{"compound": "copper indium selenide (CuInSe2)", "system": "sheet, using the CuInTe2 cell parameters", "method": "PBE", "mean nearest-neighbour distance [Å]": 2.658, "thickness t measured between outermost atomic centres [Å]": 3.090, "⟨d_NN⟩ (Se site, 4-fold coordination) [Å]": 2.658}
{"compound": "Pb2AlNbO6", "space_group": "P4/mmm", "method": "PBEsol", "remark": "doubtful", "average electron effective mass [mₑ]": 0.41}
{"compound": "AlBAs2", "space_group": "Amm2", "method": "PBE+D4", "average volume per atom [Å³ per atom]": 20.2}
{"compound": "NaSbSe2", "space_group": "R-3m", "method": "WC", "average volume per atom [Å³ per atom]": 25.8}
{"compound": "ZrSnO4", "space_group": "C2", "method": "PBE", "E_form [eV per atom]": -2.17}
{"compound": "Sc2InN3", "space_group": "P-3m1", "method": "PBEsol", "remark": "doubtful", "birefringence (n_e − n_o)": -0.054}
{"compound": "bismuth monophosphide (BiP)", "space_group": "R3m", "method": "LDA", "average volume per atom [Å³ per atom]": 24.5}
{"compound": "hcp Tc", "space_group": "P63/mmc", "method": "AM05", "near-Fermi-level density of states (DOS, window half-width ≈ 0.2 eV) [states/eV per atom]": 1.008, "average Fermi velocity [10⁵ m/s]": 5.361, "polarization-averaged intraband plasma energy [eV]": 8.389, "basal-plane Drude plasma energy ħω_p [eV]": 7.801, "Drude ħω_p (c-axis component) [eV]": 9.457, "directionally averaged resistivity–mean free path product [10⁻¹⁶ Ω m²]": 4.759}
{"compound": "Ba2TiSnO6", "space_group": "P4/mmm", "system": "+1% (001) biaxial strain", "method": "HSE06", "remark": "doubtful: the step to a band edge, which was taken from another method's bands, may not hold here", "computed band gap [eV]": 3.21}
{"compound": "In2Hf2O7", "space_group": "C2/m", "system": "at 6 GPa", "method": "HSE06@PBE", "computed minimum direct band gap [eV]": 1.757}
{"compound": "TiMoCo2Si2", "space_group": "Pmc21", "system": "external pressure of 4 GPa", "method": "PET-OMat-S+D3(BJ) (machine-learned potential)", "average volume per atom [Å³ per atom]": 12.1}
{"compound": "rock-salt potassium fluoride", "system": "external pressure of 12 GPa", "method": "PET-MAD-S 1.6 (machine-learned potential)", "average volume per atom [Å³ per atom]": 15.3, "measured": "KF (Fm-3m) at ambient pressure: volume 19.11 Å³/atom (diffraction)"}
{"compound": "Lu5Ni2In4", "space_group": "Pbam", "method": "PBE", "largest local spin magnetic moment μ_spin [Bohr magnetons]": 0.000}
{"compound": "fluorite-type CoSi2", "space_group": "Fm-3m", "system": "+2.4% uniaxial strain along [111]", "method": "r²SCAN", "remark": "without LO-TO splitting", "highest phonon wavenumber at q = 0 (without LO–TO splitting) [1/cm]": 346}
{"compound": "potassium hexabromoselenate(IV) (K2SeBr6)", "space_group": "Fm-3m", "system": "ε_[110] = +1%, uniaxial", "method": "PET-OMat-S (machine-learned potential)", "average volume per atom [Å³ per atom]": 34.3, "measured": "unstrained K2SeBr6 (Fm-3m): volume 30.91 Å³/atom (diffraction)"}
{"compound": "NbTi3Si8", "space_group": "Pmm2", "system": "+2% uniaxial strain along [100]", "method": "PET-OMat-S (machine-learned potential)", "strain energy [meV atom⁻¹]": 3.639, "uniaxial stress (tension positive) [GPa]": 3.982}